DFT results

Q: What does HSE06+D3 give for BaSeSO<sub>6</sub> [R3] (-0.8% biaxial strain in the (0001) plane)?
A: The strain perpendicular to the (0001) plane is -0.418 %.

Task: estimate the DFT-LDA result for SnSbSe [Pmn2<sub>1</sub>].
Answer: DOS within ~0.2 eV of E<sub>F</sub> 0.446 states/eV per atom

Q: What does GGA-PBEsol give for LiBa2AgBi2 [P-6m2]?
A: The V/N is 32.0 A^3/atom.

Task: estimate the HSE result for ZnHg<sub>2</sub>BeTe<sub>4</sub> [R3m].
Answer: computed bandgap energy 0.83 eV

Q: What does r²SCAN+rVV10 give for SnCdRbCsCl<sub>6</sub> [R3]?
A: The E<sub>form</sub> is -1.75 eV per atom.

Task: estimate the r²SCAN result for CaSnF6 [P312].
Answer: V/N 15.2 A^3/atom

Task: estimate the r²SCAN50 result for CuPN2 [I-42d] (+2.25% uniaxial strain along [110]).
Answer: computed bandgap energy 6.58 eV

Task: estimate the r²SCAN result for ZrHfN<sub>2</sub>O [I4mm] (+1% uniaxial strain along [110]).
Answer: V/N 17.6 A^3/atom

In the lab, BiInO3 (Pnma) shows a static permittivity of 45 (film, impedance analyser).
Q: What does GGA-PBEsol give for BiInO3 [Pna21]?
A: The static relative permittivity is 35.6.

Task: estimate the r²SCAN result for CaSr<sub>3</sub>SiGeO<sub>8</sub> [C2].
Answer: V/N 15.0 A^3/atom

Task: estimate the HSE06+BSE result for yttrium sulfide fluoride (YSF) [Pnma] (-3% biaxial strain in the (001) plane, other dimensions held).
Answer: ground-state direct-exciton binding energy 0.699 eV, first bright exciton energy E<sub>X</sub> 3.749 eV and BSE refractive index at 589 nm 2.366

As measured, FeCaO2 (P4/mmm) has a volume of 12.69 Å³/atom (diffraction).
Q: What does PET-OMat-S (machine-learned potential) give for FeCaO<sub>2</sub> [C2/m]?
A: The V/N is 12.8 A^3/atom.

Q: What does MACE-MPA-0 (machine-learned potential) give for Cd3ZnTe2S2 [Pmm2]?
A: The isotropic aggregate V<sub>S</sub> is 1.761 km/s and the elastic Debye temperature θ<sub>D</sub> is 190.9 K.

Q: What does rSCAN give for GaAl<sub>2</sub>PtSr<sub>2</sub> [P-6m2] (remark: doubtful: it includes the strain energy of another functional's geometry)?
A: The E<sub>form</sub> is -0.64 eV per atom.

When unstrained LaAlO3 (rhombohedral perovskite, R-3c) is measured, the density is 6.51 g/cm³. When unstrained LaAlO3 (rhombohedrally distorted perovskite, R-3c) is measured, a = 3.79 Å (pseudo-cubic cell).
Q: What does r²SCAN give for rhombohedral perovskite LAO (-0.8% uniaxial strain along [0001])?
A: The unit cell dimension a is 5.377 Å, the c-axis lattice parameter is 13.01 Å, the mass per unit volume is 6.545 g/cc, the mean nearest-neighbour distance is 2.025 Å, the shortest center-to-vertex distance in the O coordination polyhedron is 1.900 Å and the distance from O to its farthest first-shell neighbor is 1.900 Å.

Task: estimate the GGA-PBEsol result for LaRu3B2 [P6/mmm].
Answer: ρλ along the c-axis 8.761 10⁻¹⁶ Ω m²

Task: estimate the r²SCAN result for FeTi<sub>4</sub>S<sub>4</sub> [I4/m].
Answer: V/N 15.7 A^3/atom

Q: What does SevenNet-0+D3(BJ) (machine-learned potential) give for Bi<sub>3</sub>AsSe<sub>6</sub> [R3m] (-1% biaxial strain in the (0001) plane)?
A: The V/N is 26.6 A^3/atom.

Q: What does GGA-PBEsol give for HfCd<sub>6</sub>O<sub>8</sub> [Fm-3m]?
A: The Voigt–Reuss–Hill shear modulus is 43.66 GPa, the Young's modulus (Voigt–Reuss–Hill average) is 117.4 GPa, the elastic stiffness coefficient c<sub>11</sub> is 181.2 GPa, the elastic stiffness coefficient c<sub>12</sub> is 97.75 GPa, the elastic stiffness coefficient c<sub>44</sub> is 45.00 GPa and the highest Γ-point phonon frequency of the simulation cell is 581.7 1/cm.

Task: estimate the HSE result for AlGaHgSeTe<sub>3</sub> [P1].
Answer: V/N 31.2 A^3/atom

Task: estimate the GGA-PBEsol result for AuLaO<sub>3</sub> [Ama2].
Answer: direction-averaged hole mass m<sub>h</sub> (harmonic mean) 1.649 mₑ, Voigt–Reuss–Hill shear modulus 50.01 GPa, Young's modulus (Voigt–Reuss–Hill average) 130.8 GPa, Voigt-Reuss-Hill Poisson ratio ν<sub>VRH</sub> 0.308 and polycrystalline longitudinal sound velocity 4.577 km/s

Q: What does r²SCAN give for TiHgCu<sub>2</sub>SSe<sub>3</sub> [Cm] (+3% shear strain between [001] and [010])?
A: The energy relative to the unstrained structure is 1.060 meV per atom and the shear stress is 0.503 GPa.

Q: What does GW (G₀W₀@r²SCAN) give for NaLiHfF6 [P312]?
A: The computed minimum direct band gap is 11.85 eV.

Q: What does PET-MAD-S 1.6 (machine-learned potential) give for TiSiC<sub>2</sub> [Pmn2<sub>1</sub>] (remark: without LO-TO splitting)?
A: The highest-frequency Γ mode without LO–TO splitting is 776 1/cm.

Q: What does OFR2 give for Ag<sub>3</sub>Pt [Pm-3m] (remark: doubtful)?
A: The DOS within ~0.2 eV of E<sub>F</sub> is 0.277 states/eV per atom.

Q: What does GGA-PBEsol give for PbMnTi [P6<sub>3</sub>/mmc] (remark: doubtful)?
A: The E<sub>form</sub> is 0.12 eV per atom.

Task: estimate the HSE result for Heusler Ru<sub>2</sub>MnSb (remark: without LO-TO splitting).
Answer: highest-frequency Γ mode without LO–TO splitting 243 1/cm

Q: What does r²SCAN+D3(BJ) give for Zn2SnSe4 [I-42m]?
A: The direction-averaged hole mass m<sub>h</sub> (harmonic mean) is 0.401 mₑ.

Task: estimate the GGA-PBEsol result for RuTiBaAs<sub>2</sub> [I-4m2].
Answer: DOS within ~0.2 eV of E<sub>F</sub> 0.529 states/eV per atom, orientationally averaged unscreened plasma frequency 3.392 eV, in-plane Drude plasma frequency 3.986 eV, free-carrier plasma energy in the c direction 1.654 eV, product of resistivity and electron mean free path, averaged over directions 18.73 10⁻¹⁶ Ω m² and in-plane ρλ product 13.71 10⁻¹⁶ Ω m²

Q: What does HSE06+D3(BJ) give for Hf<sub>2</sub>H<sub>4</sub>Se<sub>3</sub>S [Cm]?
A: The V/N is 19.4 A^3/atom.

Q: What does GGA-PBEsol give for AuMoTi<sub>2</sub> [Fm-3m] (remark: without LO-TO splitting)?
A: The highest-frequency Γ mode without LO–TO splitting is 238 1/cm.

Q: What does mBEEF give for Au<sub>2</sub>Pt<sub>3</sub> [P-3m1] (+2% biaxial strain in the (11-20) plane)?
A: The V/N is 15.9 A^3/atom.